{"formula": "CaF2", "sg": "#58", "experimental value": "CaF2 (fluorite, Fm-3m): highest zone-centre phonon 323 cm⁻¹ (single crystal, 300 K, Raman spectroscopy)", "xc": "r2SCAN+D4", "remark": "without LO-TO splitting", "highest-frequency Γ mode without LO–TO splitting [cm⁻¹]": 439}
{"formula": "HfZrSiO6", "sg": "#156", "case": "in the unit cell of HfZrTiO6", "xc": "GGA-PBEsol", "m_e* [m_0]": 1.41}
{"formula": "Ba2ZrHfO6", "sg": "P4/mmm", "case": "at 10 GPa", "xc": "GGA-PBE", "calculated direct band gap [eV]": 3.551}
{"formula": "BaPbZr2O6", "sg": "P4/mmm", "xc": "GGA-PBEsol", "remark": "doubtful", "m_e* [m_0]": 0.90}
{"formula": "GeAs2STe3", "sg": "#44", "case": "under an applied pressure of 1 GPa", "xc": "LDA", "atomic volume [Å³ per atom]": 25.3}
{"formula": "brannerite-type ZnV2O6", "case": "-2.4% biaxial strain parallel to (001), zero out-of-plane strain", "xc": "r²SCAN", "energy relative to the unstrained structure [meV/atom]": 14.28, "mean in-plane stress (negative in compression) [GPa]": -8.686}
{"formula": "Ga3AlN4", "sg": "#215", "case": "(001) in-plane biaxial strain of +0.8%", "xc": "GFN1-xTB (tight binding)", "lowest optical-branch frequency at the BZ center (negative for an imaginary mode) [cm⁻¹]": 119.9}
{"formula": "InB5P6", "sg": "#38", "xc": "r2SCAN+rVV10", "density of states N(E) averaged over approximately E_F ± 0.4 eV [states/eV per atom]": 0.086}
{"formula": "In2BSbAs2", "sg": "Imm2", "case": "-1.5% biaxial strain in the (001) plane", "xc": "GGA-PBEsol", "remark": "doubtful: the gap is so narrow that the bands may be crossed or inverted", "calculated direct band gap [eV]": 0.065}
{"formula": "WTe2", "case": "sheet", "xc": "HSE06@PBE", "ionization potential (IP) [eV]": 4.83}
{"formula": "AgBiMn2O6", "sg": "Cmmm", "xc": "PBE+U", "net magnetization [μB/atom]": 0.60}
{"formula": "Zr2Ni2GeSi3", "sg": "#6", "xc": "LAK", "density of states N(E) averaged over approximately E_F ± 0.2 eV [states/eV per atom]": 0.520}
{"formula": "Sn2GePb5", "sg": "#156", "xc": "PET-OMat-S (machine-learned potential)", "atomic volume [Å³ per atom]": 39.2}
{"formula": "Mo4SSe7", "sg": "#6", "case": "+2.4% [100] uniaxial strain, lateral dimensions fixed", "xc": "PBE+D3(BJ)", "orientationally averaged effective hole mass (harmonic average) [m_0]": 0.846, "energy relative to the unstrained structure [meV/atom]": 5.899, "applied uniaxial stress (σ > 0 for tension) [GPa]": 4.208}
{"formula": "HfZrO4", "sg": "#11", "case": "shear strain of +3.38% between the [001] and [010] directions", "xc": "WC", "calculated direct band gap [eV]": 4.127}
{"formula": "Rh3Cu3Al2", "sg": "#166", "case": "under an applied pressure of 2 GPa", "xc": "GGA-PBE", "ΔV/V_0 [%]": -1.379}